DFT results

crystal & space group & functional & volume per atom [Å3/atom] & expt. \\
\hline
BIBO (BiB$_{3}$O$_{6}$) & - & r2SCAN+D4 & 11.0 & volume = 11.13 Å³/atom (diffraction) \\
CuCoMnF6 & Pc & r2SCAN+U & 12.0 & - \\
hexagonal RbAuTe & P6$_{3}$/mmc & r2SCAN+rVV10 & 32.8 & volume = 32.81 Å³/atom (diffraction) \\
monoclinic LaAcMo$_{2}$N$_{6}$ & Pc & r2SCAN+D4 & 13.3 & - \\
monoclinic NiVOF$_{5}$ & Pc & r2SCAN+U+rVV10 & 11.7 & - \\
cubic Cs$_{2}$O & Pa$\bar{3}$ & DFT-PBE & 32.9 & Cs2O (R-3m): volume = 33.10 Å³/atom (diffraction) \\
orthorhombic KCrF$_{3}$ & Pnma & r2SCAN+rVV10 & 14.2 & KCrF3 (I4/mcm): volume = 14.69 Å³/atom (diffraction) \\
α-CsHF2 & I4/mcm & DFT (r2SCAN) & 18.3 & - \\
monoclinic La$_{2}$CoPtO$_{6}$ & P2$_{1}$/c & r2SCAN+U & 12.6 & - \\
tetragonal Ce$_{2}$Sn$_{5}$Bi & I4/mmm & DFT (r2SCAN) & 27.3 & - \\
trigonal Th$_{2}$AsH$_{3}$ & P$\bar{3}$m1 & DFT (r2SCAN) & 15.8 & - \\
hexagonal Mn$_{2}$Ge$_{3}$O$_{8}$ & P6$_{3}$mc & r2SCAN+U+rVV10 & 10.8 & - \\